BiIn in P4/nmm, no. 129 by DFT (PBE) -> V/N 31.0 Å3/atom [measured: volume = 29.88 Å³/atom (diffraction)]
W2S3Se in Cm, no. 8 by PBE+D3(BJ) -> V/N 18.0 Å3/atom
Al4VNbSc2Sb4 in C222, no. 21 by PET-OMat-S (machine-learned potential) -> V/N 19.7 Å3/atom
GaAlAs2 in P-4m2, no. 115 by PET-OMAD-S (machine-learned potential) -> V/N 22.8 Å3/atom
In4As2PSb in I-4, no. 82 by PBE+D3(BJ) -> V/N 29.6 Å3/atom
PtSrSb3 in Fmm2, no. 42 by DFT (PBE) -> V/N 27.8 Å3/atom
TiZrNbHfO8 in I-4, no. 82 by DFT (PBE) -> V/N 11.1 Å3/atom
SiC in Cm, no. 8 by DFT (PBE) -> V/N 10.6 Å3/atom [measured: SiC (R3m): volume = 10.33 Å³/atom (diffraction)]
ZnCu2O3 in Pmmn by MACE-MPA-0 (machine-learned potential) -> V/N 10.8 Å3/atom
FeO in P42/mmc, no. 131 by DFT (PBEsol) (remark: not the ground state) -> V/N 9.7 Å3/atom [measured: FeO (R-3m): volume = 10.07 Å³/atom (8 K, diffraction)]
Si by DFT-LDA -> V/N 19.6 Å3/atom [measured: volume = 20.02 Å³/atom (300 K, diffraction)]
Ni2AsI in P-6m2, no. 187 by DFT (PBE) -> V/N 18.2 Å3/atom
FeCo in Pm-3m, no. 221 by DFT (PBEsol) -> V/N 10.9 Å3/atom [measured: volume = 11.66 Å³/atom (diffraction)]
geikielite (TiMgO3) by DFT (PBEsol) -> V/N 10.2 Å3/atom [measured: volume = 10.26 Å³/atom (diffraction)]
FeNi in C2/m, no. 12 by SevenNet-0 (machine-learned potential) -> V/N 11.1 Å3/atom [measured: FeNi (P4/mmm): volume = 11.49 Å³/atom (diffraction)]
In3NAsSb in Cm, no. 8 by PET-MAD-S 1.6 (machine-learned potential) -> V/N 25.2 Å3/atom
Hf2ZrTiO8 in P1 by DFT (PBEsol) -> V/N 11.0 Å3/atom
GeSi2N4 in Cc by GFN1-xTB (tight binding) -> V/N 10.9 Å3/atom
alpha-GeS by DFT-LDA -> V/N 19.1 Å3/atom [measured: volume = 20.48 Å³/atom (diffraction)]
SnSiO4 in C2, no. 5 by SevenNet-0 (machine-learned potential) -> V/N 19.8 Å3/atom
NiCoFe2 in Cmcm, no. 63 by DFT (PBE) -> V/N 11.6 Å3/atom
rock-salt NbC by rVV10 -> V/N 11.7 Å3/atom [measured: volume = 11.16 Å³/atom (diffraction)]
FeNiS4 in P2/m by DFT-LDA -> V/N 13.5 Å3/atom
NaLiTaNbO6 in R3 by MACE-MPA-0 (machine-learned potential) -> V/N 11.8 Å3/atom
CdZnHg2Te4 in I-42m, no. 121 by DFT (PBE) -> V/N 34.5 Å3/atom
Al3GaSbAs3 in R3m by PET-OMAD-S (machine-learned potential) -> V/N 24.3 Å3/atom
GeSiO4 in C2221, no. 20 by DFT (PBE) -> V/N 15.2 Å3/atom
WMoSn2O10 in Pm, no. 6 by DFT (PBEsol) -> V/N 16.1 Å3/atom
beta-quartz GeO2 by DFT (PBEsol) -> V/N 16.7 Å3/atom [measured: GeO2 (P42/mnm): volume = 9.21 Å³/atom (diffraction)]
CoK3F6 in Fm-3m, no. 225 by DFT (PBEsol) -> V/N 16.6 Å3/atom
Zn2PBr in P2 by SevenNet-l3i5 (machine-learned potential) -> V/N 22.5 Å3/atom
AlGa3P3As in Cm, no. 8 by DFT (PBE) -> V/N 21.5 Å3/atom